Simulation summary

NpNi₂Ge₂ (I4/mmm) | DFT (r2SCAN) | largest spin moment within a sphere: 3.67 μB
La4Co3Cu (Pmm2) | DFT (r2SCAN) | largest spin moment within a sphere: 1.52 μB
TiV₄Al (Cmmm) | DFT (r2SCAN) | largest spin moment within a sphere: 1.55 μB
TaCrP₄ (Cm) | DFT (r2SCAN) | largest spin moment within a sphere: 1.53 μB
KFeCr2O8 (C2/m) | r2SCAN+U | largest spin moment within a sphere: 3.99 μB
La₂MgMnSe₅ (Cmc2₁) | DFT (r2SCAN) | largest spin moment within a sphere: 4.14 μB | best other order less best altermagnet: -40 meV per magnetic atom
BiMnInO₆ (P-31c) | r2SCAN+U | largest spin moment within a sphere: 2.59 μB
Sr₂Mn₃As₂O₂ (I4/mmm) | DFT (r2SCAN) | largest spin moment within a sphere: 3.87 μB; vs expt.: ordered moment = 3.5 μB (for Mn, 4 K, neutron powder diffraction)
Co₄ZnGe₂ (R-3m) | DFT (r2SCAN) | largest spin moment within a sphere: 0.63 μB
V₂MoTe₆ (C2/m) | r2SCAN+rVV10 | largest spin moment within a sphere: 1.28 μB
Ba₃CuRu₂O₉ (C2/m) | r2SCAN+U | largest spin moment within a sphere: 1.38 μB
MgNiPuO6 (C2/c) | r2SCAN+U | largest spin moment within a sphere: 1.25 μB